Simulation summary

rigid-ion Morse (force field) run on SrFe₂ZrO₆ in P4/mmm, under 16 GPa pressure finished: volume = 10.4 Å³ per atom
LDA run on AlTaC₂ in P6₃mc finished: volume = 12.6 Å³ per atom
PBE run on α-Sn finished: volume = 36.9 Å³ per atom; vs expt.: volume = 34.19 Å³/atom (diffraction)
SevenNet-0 (machine-learned potential) run on Pb₂ZrTiO₆ in P4/mmm finished: volume = 13.8 Å³ per atom
GFN1-xTB (tight binding) run on Zr2S3Se in Cm (remark: doubtful: it relaxed to a cell whose proportions differ from the given one's by over 8%) finished: volume = 21.7 Å³ per atom
PET-OMAD-S (machine-learned potential) run on GaAlNAs in Pmm2, -3% [001] uniaxial strain finished: volume = 15.9 Å³ per atom
PET-OMat-S (machine-learned potential) run on Hf2N in P42/mnm finished: volume = 15.5 Å³ per atom
PET-OMat-S (machine-learned potential) run on RhCo₇ in C2/m, +2% [001] uniaxial strain finished: volume = 11.5 Å³ per atom
r2SCAN run on IrCu₂Al₃ in Cmmm, biaxially strained by +3.6% in the (001) plane finished: volume = 13.6 Å³ per atom
MACE-MPA-0 (machine-learned potential) run on double perovskite Ba₂ZnMoO₆ finished: volume = 13.9 Å³ per atom
PET-OMAD-S (machine-learned potential) run on Hf₂Ti₅N₇ in Immm, biaxially strained by -2.4% in the (001) plane finished: volume = 9.6 Å³ per atom
r2SCAN run on half-Heusler ZrCoBi, -1.5% [110] uniaxial strain finished: volume = 19.6 Å³ per atom
PET-MAD-S 1.6 (machine-learned potential) run on InGaN₂ in F-43m finished: volume = 13.5 Å³ per atom
r2SCAN run on Ba₃TaTi₂O₉ in P4/mmm, under 6 GPa pressure finished: volume = 12.8 Å³ per atom
PET-OMat-S (machine-learned potential) run on Ge₂N₂O in Cmc2₁, biaxially strained by -0.8% in the (001) plane finished: volume = 14.1 Å³ per atom; vs expt.: unstrained Ge2N2O (Cmc21): volume = 13.68 Å³/atom (diffraction)
PBEsol run on TaCrN₂ in P3m1, magnetic ordering: ferromagnetic finished: volume = 11.4 Å³ per atom
PBE run on CuPt-ordered InGaSb₂, +1% [0001] uniaxial strain finished: volume = 33.5 Å³ per atom
PET-OMat-S (machine-learned potential) run on Na in Im-3m finished: volume = 36.9 Å³ per atom; vs expt.: volume = 37.98 Å³/atom (78 K, diffraction)
GFN1-xTB (tight binding) run on NiCu₇ in Fm-3m, biaxially strained by -1% in the (001) plane finished: volume = 13.6 Å³ per atom
PET-MAD-S 1.6 (machine-learned potential) run on GeSiN2O in Cm, -1.5% biaxial strain in the (100) plane finished: volume = 12.5 Å³ per atom
SevenNet-l3i5+D3(BJ) (machine-learned potential) run on ZnHg₅S₆ in Pm finished: volume = 24.8 Å³ per atom
PBEsol run on Au3Pd3Sn2 in Pm finished: volume = 17.2 Å³ per atom
PBEsol run on Bi₄AsO₄I in C2/m, -0.75% [001] uniaxial strain finished: volume = 19.5 Å³ per atom
PET-OMAD-S (machine-learned potential) run on NaLaTi₂O₆ in P4/mmm, under 12 GPa pressure finished: volume = 10.9 Å³ per atom
MACE-MPA-0 (machine-learned potential) run on CaCdAsI in P-6m2 finished: volume = 34.5 Å³ per atom
PBEsol run on Ba₂ScTaO₆ in Pmm2 finished: volume = 13.8 Å³ per atom
PET-OMat-S (machine-learned potential) run on Si4GeCSn2 in Pm finished: volume = 21.4 Å³ per atom
PET-OMat-S+D3(BJ) (machine-learned potential) run on CdHgSTe in P3m1, biaxially strained by -0.8% in the (0001) plane finished: volume = 29.9 Å³ per atom
PBEsol run on Ba₂YBiO₆ in P4/mmm, P4/mmm ordering, 67% unlike pairs finished: volume = 15.8 Å³ per atom; vs expt.: Ba2YBiO6 (Fm-3m): volume = 15.73 Å³/atom (diffraction)
PET-MAD-S 1.6 (machine-learned potential) run on Ge₃As₄ in P6₃/m finished: volume = 27.1 Å³ per atom
MACE-MPA-0 (machine-learned potential) run on Sr₂PbSnO₆ in Fm-3m finished: volume = 14.8 Å³ per atom
Stillinger-Weber (force field) run on zinc-blende ZnS in F-43m, biaxially strained by -1.5% in the (110) plane finished: volume = 19.5 Å³ per atom; vs expt.: unstrained ZnS (F-43m): volume = 19.09 Å³/atom (diffraction)